DFT results

Compound; Space group; Case; Theory; Remark; Result; experimental value
BrCl4Cs2ITi(100) slab; I4mm; film 14.8 angstroms in thickness; B3LYP; -; electron affinity χ 4.19 eV; -
β′-CuZn; -; -; LDA; doubtful: it includes the strain energy of another functional's geometry; heat of formation -0.06 eV/atom; formation enthalpy = -23.9 kJ/mol